Simulation summary

Compound, Space group, Functional, Remark, Result, experiment
BaCoAgIn2, "I4mm, No. 107", PBEsol, -, formation energy -0.07 eV per atom, -
FeSe, "Fm-3m, No. 225", rev-vdW-DF2, not the ground state, volume 16.4 Å³ per atom, "FeSe (P4/nmm): volume = 19.68 Å³/atom (293 K, diffraction)"
In3NPAs, P3m1, PET-OMAD-S (machine-learned potential), -, shear modulus (Hill average) 27.59 GPa; Young's modulus (Hill average) 73.34 GPa; elastic constant C11 108.8 GPa; elastic constant C12 49.64 GPa; elastic constant C13 47.65 GPa; elastic constant C33 139.7 GPa, -
WTiCN, "P2/m, No. 10", PBEsol, -, formation energy -0.78 eV per atom, -